DFT (LDA) run on TiMn₂Fe₅ (I4/mmm, No. 139), external pressure of 10 GPa (remark: doubtful) finished: mean atomic volume = 10.1 Å3/atom
vdW-DF-cx run on anatase (TiO₂) finished: mean atomic volume = 11.4 Å3/atom; vs experiment: volume 11.17 Å³/atom (diffraction)